{"formula": "D03 Fe3Ga", "sg": "Fm-3m", "xc": "LDA", "calculated energy band gap [eV]": 0.00}
{"formula": "anti-NiAs-type niobium nitride", "case": "+3% biaxial strain parallel to (0001), zero out-of-plane strain", "xc": "PBEsol+SOC", "calculated energy band gap [eV]": 0.00, "experiment": "unstrained NbN (phase not stated): band gap 0 eV (a metal, no gap)"}
{"formula": "rhombohedral NiPtF6", "sg": "R-3", "xc": "HSEsol", "calculated energy band gap [eV]": 3.97}
{"formula": "tetragonal lead dioxide", "sg": "P42/mnm", "case": "lattice fixed to that of NaO2", "xc": "PBEsol", "remark": "doubtful: the gap is so narrow that the bands may be crossed or inverted", "calculated energy band gap [eV]": 0.11, "experiment": "unstrained PbO2 (β, P42/mnm): optical gap 1.7 eV"}
{"formula": "monoclinic La2LuScO6", "sg": "Pm", "xc": "HSE03", "calculated energy band gap [eV]": 4.69}
{"formula": "cubic gallium phosphide", "xc": "r²SCAN", "calculated energy band gap [eV]": 1.85, "experiment": "band gap 2.25 eV (p-type)"}
{"formula": "trigonal InGa2As2Sb", "sg": "P3m1", "xc": "r²SCAN", "calculated energy band gap [eV]": 0.00}
{"formula": "A15 V3Pb", "sg": "Pm-3n", "xc": "PBEsol", "calculated energy band gap [eV]": 0.00, "experiment": "band gap 0 eV (A15, a metal, no gap)"}
{"formula": "tetragonal CaSnCl4", "sg": "P4/nmm", "case": "at 3 GPa", "xc": "LDA", "calculated energy band gap [eV]": 2.50}
{"formula": "Mg2GeSiO6", "sg": "R3", "xc": "SCAN", "calculated energy band gap [eV]": 5.29}
{"formula": "ZrSnPtSe6", "sg": "R3", "case": "+1.6% biaxial strain in the (0001) plane, other dimensions held", "xc": "LDA", "calculated energy band gap [eV]": 0.23}
{"formula": "indium monoselenide", "case": "two-dimensional crystal", "xc": "HSE06@PBE", "calculated energy band gap [eV]": 2.40}
{"formula": "Ni3Sn2Bi2", "sg": "Cm", "case": "+1% uniaxial strain along [100]", "xc": "r2SCAN+rVV10", "calculated energy band gap [eV]": 0.00}
{"formula": "trigonal Al3P2As", "sg": "P3m1", "xc": "SCAN", "calculated energy band gap [eV]": 1.67}
{"formula": "HfZrS4", "case": "sheet, on the lattice of HfTiS4", "xc": "PBE", "calculated energy band gap [eV]": 0.78}
{"formula": "monoclinic GaYN2", "sg": "Cm", "xc": "PBE", "calculated energy band gap [eV]": 1.17}
{"formula": "TaSnS3Se", "case": "two-dimensional crystal, under an in-plane biaxial strain of +2%", "xc": "r²SCAN", "calculated energy band gap [eV]": 0.00}
{"formula": "InGaS2", "case": "sheet, +1% uniaxial strain along a shortest lattice vector", "xc": "GLLB-SC", "calculated energy band gap [eV]": 3.09}
{"formula": "cubic Na3Sb", "sg": "Fm-3m", "xc": "PBE", "calculated energy band gap [eV]": 0.40, "experiment": "Na3Sb (hexagonal, P63/mmc): band gap 1.1 eV (n-type photocathode)"}
{"formula": "tetragonal BaPbZr2O6", "sg": "P4/mmm", "xc": "HSE06@PBE", "calculated energy band gap [eV]": 4.63}
{"formula": "InSbSe2", "sg": "I4/mcm", "xc": "PBE+D3(BJ)", "calculated energy band gap [eV]": 0.00}
{"formula": "monoclinic Mg2CdZnO4", "sg": "C2", "xc": "HSE06@PBE", "calculated energy band gap [eV]": 3.52}
{"formula": "rhombohedral HgRuP2", "sg": "R3m", "case": "at 1.5 GPa", "xc": "r²SCAN", "calculated energy band gap [eV]": 0.00}
{"formula": "orthorhombic Ba10InAl10Bi", "sg": "Pmm2", "case": "+2.4% biaxial strain parallel to (001)", "xc": "r2SCAN+SOC", "calculated energy band gap [eV]": 0.00}
{"formula": "MoNbAl4", "sg": "P2", "case": "at 5 GPa", "xc": "PBE", "calculated energy band gap [eV]": 0.00}
{"formula": "tetragonal NiSi3P4", "sg": "I-42m", "case": "at 6 GPa", "xc": "PBEsol", "calculated energy band gap [eV]": 0.24}
{"formula": "tetragonal Ba2ZrTiO6", "sg": "P4/mmm", "xc": "r²SCAN", "calculated energy band gap [eV]": 2.60, "experiment": "Ba2ZrTiO6 (alloy, Pm-3m): band gap 3.3 eV (diffuse reflectance)"}
{"formula": "FeSi-type OsSi", "sg": "P213", "xc": "HSE06@PBE", "calculated energy band gap [eV]": 0.97, "experiment": "band gap 0.34 eV (direct)"}
{"formula": "hexagonal NbSSe", "sg": "P-6m2", "case": "[0001] axis strained uniaxially by +3%", "xc": "PBEsol", "calculated energy band gap [eV]": 0.00}
{"formula": "Li2PbO3", "sg": "C2/c", "xc": "PBEsol", "calculated energy band gap [eV]": 1.17}
{"formula": "Au6CTe", "sg": "P-6m2", "xc": "LDA", "calculated energy band gap [eV]": 0.00}
{"formula": "monoclinic HfPtS4", "sg": "P2/m", "xc": "PBE0@PBE", "calculated energy band gap [eV]": 1.83}